Simulation summary

formula	symmetry	case	method	result	observed
Al2AsSb	R3m	+1.6% biaxial strain in the (0001) plane	HSE06@PBE	calculated band gap E_g 0.8 eV	-
CuGaW2O8	P2, #3	-	GGA-PBE	calculated smallest direct gap 0.542 eV	-
MgCd2TeO6	Fm-3m, #225	-	RPBE	calculated smallest direct gap 0.247 eV	-
ordered CsAl0.5Ga0.5S2	C2, #5	+1.2% (001) biaxial strain	MS2	E_strained − E_unstrained 0.211 meV atom⁻¹; average in-plane stress (tensile positive) 0.321 GPa	-
Ni3Cu3Sn2	Pmm2	+3% biaxial strain in the (100) plane, other dimensions held	GGA-PBEsol	N(E) within ~0.2 eV of E_F 0.560 states/eV per atom; E_strained − E_unstrained 22.31 meV atom⁻¹; average in-plane stress (tensile positive) 8.585 GPa	-
Fe3Si	Fm-3m, #225	-	GGA-PBEsol	N(E) within ~0.2 eV of E_F 0.837 states/eV per atom; mean Fermi velocity ⟨v_F⟩ 2.203 10⁵ m/s; near-E_F spin polarization 5.39 %; highest spin moment of any atom 2.446 μB	ordered moment = 2.4 μB (for Fe)
PbZrO3	Amm2, #38	-1% (001) biaxial strain	PET-MAD-S 1.6 (machine-learned potential)	E_strained − E_unstrained 2.526 meV atom⁻¹; average in-plane stress (tensile positive) -2.796 GPa	-
ordered Si0.5Ge2.5N4	Pm, #6	-	GGA-PBEsol	m_e* 0.28 m_0	-